DFT results

Compound, Space group, System, Method, Remark, Result, experimental value
stranskiite (CuZn₂As₂O₈), -, "(001) surface plane, 18.8-Å-thick slab", GGA-PBEsol, -, largest spin moment on one atom 0.609 μB, -
ordered InSe₀.₅S₀.₅, P3̄m1, "2D sheet, N = 3 layers", DFT-LDA, -, cleavage energy 0.2 J/m², -
GaAlNP, R3m, "(112̄0) surface plane, 8.6-Å-thick slab", DFT-LDA, doubtful: it includes the strain energy of another functional's geometry, surface energy 0.6 J/m², -
1T-PtSe2, P-3m1, "sheet, 2 layers", DFT-LDA, -, electron affinity 4.9 eV, -
ordered Ge₀.₂₅Si₀.₇₅, R3m, -, HSE06@PBE, -, theoretical band gap 1.1 eV, -
Sc₂In₃AlN₆, C2/m, "(010) surface plane, 9.6-Å-thick slab", GGA-PBEsol, -, ionization energy 4.0 eV, -
Au5CuSn6, P-3m1, "neutral Sn vacancy (site 1 of 3), 36-atom cell", GGA-PBEsol, -, density of states within about 0.4 eV of the Fermi level 0.366 states/eV per atom, -
InGa4P5, Imm2, "(100) surface, 7.9 Å film", GGA-PBEsol, doubtful: it includes the strain energy of another functional's geometry, surface energy 0.8 J/m², -
β-FeB, Pnma, "(001) surface plane, 5.9-Å-thick slab", r²SCAN, -, magnetic moment 1.1 μB per atom, -
Sc2InN3, C2/m, "C substituting for N (site 4 of 4), 8.33% C", LAK, -, net spin moment of the cell 1 μB; largest spin moment on one atom 0.274 μB, -
CsRb4Ca2As3, I4/mmm, -, optB88-vdW, doubtful: it includes the strain energy of another functional's geometry, formation energy -0.6 eV per atom, -
TiO2-II, Pbcn, "(100) surface, 4.6 Å film", HSE03, -, theoretical smallest direct gap 4.352 eV, "bulk TiO2 (anatase, I41/amd): smallest direct gap 3.98 eV (experiment quoted from earlier work)"
Al, -, -, GGA-PBEsol, -, Poisson's ratio (Hill average) 0.339; longitudinal speed of sound in a polycrystal 6.628 km/s; transverse speed of sound in a polycrystal 3.273 km/s; elastic Debye temperature 431.6 K, "Poisson's ratio 0.33 (>99.5% pure), longitudinal speed of sound 6300 m/s, or 6.3 km/s (293 K), transverse speed of sound 3.08 km/s (293 K, isotropic solid), Debye temperature 390 K (fcc, calorimetric, approximate)"
Na₂HgO₂, I4/mmm, -, HSE06@PBE, -, theoretical smallest direct gap 3.298 eV, -
NaS, P31m, "neutral H at an interstitial site (Hᵢ), S-rich environment, 36 atoms per supercell", MACE-MPA-0+D3(BJ) (machine-learned potential), -, formation energy 0.1 eV, -
AlBP₂, P3m1, "Si at the B position (Si_B) (site 3 of 3), 1 in every 9 substituted", GGA-PBEsol, -, substitution energy 0.1 eV, -
chalcopyrite AgGaSe₂, I4̄2d, "Mn at the Ag position (Mn_Ag), 1 in every 8 substituted", DFT-LDA, "doubtful: the moment doesn't fit the electron count, so bands are partly filled on this k-mesh", net spin moment of the cell 4.671 μB; largest spin moment on one atom 4.329 μB, -
In₃GaAl₂As₆, P3m1, "neutral H at an interstitial site (Hᵢ), periodic cell with 36 atoms", PBEsol+D3(BJ), -, theoretical gap between filled and empty levels 0.000 eV, -
Mo₂SSeTe₂, P3m1, -, r2SCAN+rVV10, -, theoretical widest gap near the Fermi level 0.201 eV; theoretical gap between filled and empty levels 0.201 eV, -
ordered CdS₀.₅Se₀.₅, R3̄m, "neutral Cd self-interstitial (Cdᵢ), 28-atom supercell, elemental reference states", DFT-LDA, doubtful: it includes the strain energy of another functional's geometry, formation energy 1.2 eV, -
NiSi, Pmmn, -, MACE-MPA-0 (machine-learned potential), doubtful: it relaxed to a cell whose proportions differ from the given one's by over 8%, volume 12 Å³ per atom, NiSi (Pnma): volume 12.10 Å³/atom (diffraction)
Tl₂Ti₂AsPSe₁₀, Cm, "2D sheet, 1-layer", rev-vdW-DF2, -, ionization energy 5.8 eV, -
MgSiP₂, Pna2₁, "(010) surface plane, 12.1-Å-thick slab", r2SCAN+rVV10, -, ionization energy 5.9 eV, -
V₂TaNbO₈, Immm, -, GGA-PBEsol, -, density of states within about 0.4 eV of the Fermi level 0.528 states/eV per atom; spin polarisation near the Fermi level 85.94 %; largest spin moment on one atom 1.523 μB, -
ordered Hf₀.₅Ti₀.₅C, P4/mmm, "neutral vacancy on the Ti sublattice (V_Ti), periodic cell with 32 atoms", r²SCAN, -, density of states within about 0.4 eV of the Fermi level 0.251 states/eV per atom, -
ordered W₀.₅Mo₀.₅Si₂, Pmmn, "(010) surface plane, 7.9-Å-thick slab", GGA-PBE, -, surface energy 2.4 J/m², -
chalcopyrite AgGaTe₂, -, "Hg at the Ga position (Hg_Ga), 25% Hg-doped", r²SCAN, -, theoretical widest gap near the Fermi level 0.536 eV; theoretical gap between filled and empty levels 0.000 eV, "undoped AgGaTe2 (chalcopyrite, I-42d): band gap 1.32 eV (300 K)"
Cd₃ZnTe₂Se₂, Amm2, -, PET-OMAD-S+D3(BJ) (machine-learned potential), -, shear modulus (Hill average) 15.18 GPa; Young's modulus (Hill average) 41.48 GPa; highest zone-centre vibration of the computed cell 193.7 cm⁻¹; energy of mixing from Cd3ZnTe4 and Cd3ZnSe4 in the Amm2 structure 15.84 meV/atom; Poisson's ratio (Hill average) 0.366; longitudinal speed of sound in a polycrystal 3.481 km/s, -
FeCoPt, Imm2, "(100) surface, 6.6 Å film", GGA-PBE, -, work function 4.5 eV, -
CrN, I4/mmm, "neutral vacancy on the N sublattice (V_N), Cr-rich environment, 32 atoms per supercell", PET-OMat-S (machine-learned potential), -, formation energy 0.0 eV, -
InGaAl₂N₄, P222₁, "neutral vacancy on the Al sublattice (V_Al) (site 2 of 2), periodic cell with 32 atoms", GGA-PBE, -, net spin moment of the cell 3 μB; largest spin moment on one atom 0.472 μB, -
GeSiCSn, P6₃mc, "In at the Ge position (In_Ge), 1 in every 8 substituted", vdW-DF-cx, -, density of states within about 0.4 eV of the Fermi level 0.119 states/eV per atom, -